DFT results

FeGa2Te4 (space group P-42m)
functional: GGA-PBEsol
remark: not the ground state
volume: 29.1 Å³ per atom

CoSn2 (space group Fm-3m, No. 225)
functional: LDA
volume: 18.5 Å³ per atom
measured: CoSn2 (I4/mcm): volume = 18.42 Å³/atom (diffraction)

SnZnSe2 (space group R3m, No. 160)
functional: rev-vdW-DF2
volume: 27.5 Å³ per atom

BaAl2Cd2 (space group I4/mmm)
functional: HSE06
volume: 26.1 Å³ per atom